Computed values

Within HSE06, Pb2HfRuO6 (P4/mmm) is found to have a largest spin moment on one atom of 1.152 μB.
Within PBEsol, rutile nickel difluoride is found to have a shear modulus (Hill average) of 42.21 GPa, a Young's modulus (Hill average) of 113.9 GPa, a largest spin moment on one atom of 1.562 μB, a Poisson's ratio (Hill average) of 0.349 and a longitudinal speed of sound in a polycrystal of 6.079 km/s. Experimentally, it has a shear modulus of 45.2 GPa (single crystal, Voigt-Reuss-Hill average of measured single-crystal constants), an ordered moment of 1.99 μB (for Ni, at a low temperature), a Poisson's ratio of 0.331 (rutile, 300 K, Hill average from single-crystal elastic constants, ultrasonic pulse) and a longitudinal speed of sound of 6.147 km/s (rutile, 300 K, isotropic Hill average from single-crystal elastic constants, ultrasonic pulse).
Zn₃STe₂ (P3m1) was studied in PBEsol, where its bulk modulus equals 56 GPa.
Within LDA, magnesium cadmium mercury selenide (Mg₃Cd₄HgSe₈) (Pm) ((010) biaxial strain, ε∥ = +2%, ε⊥ = 0) is found to have a hole mass (harmonic mean over directions) of 0.226 m_e, an energy relative to the unstrained cell of 7.107 meV/atom and a mean in-plane stress, positive in tension of 2.234 GPa.
Within GW (G0W0@PBE), w-boron nitride (P6₃mc) ((101̄0) in-plane biaxial strain of +1.6%) is found to have a computed smallest direct gap of 10.11 eV. In the lab, BN (hexagonal (layered), P63/mmc) shows a smallest direct gap of 6.42 eV (film, 300 K, photocurrent excitation spectroscopy).
Within LDA+U, Li2CoCl4 (Cmmm) is found to have a net moment of 0.4 μB per atom. When it is measured, the saturation moment per atom is 0.34 μB (powder, in a saturating field, 2.5 K, SQUID magnetisation at 70 kOe).
Within GW (G0W0@PBE), CuPt-ordered GaAlAs₂ (R3m) is found to have a computed band gap of 1.4 eV.
alpha-sodium disulfide (P6̄2m) (+3% [112̄0] uniaxial strain, lateral dimensions fixed) was studied in PBEsol, where its mean electron mass equals 0.35 electron masses.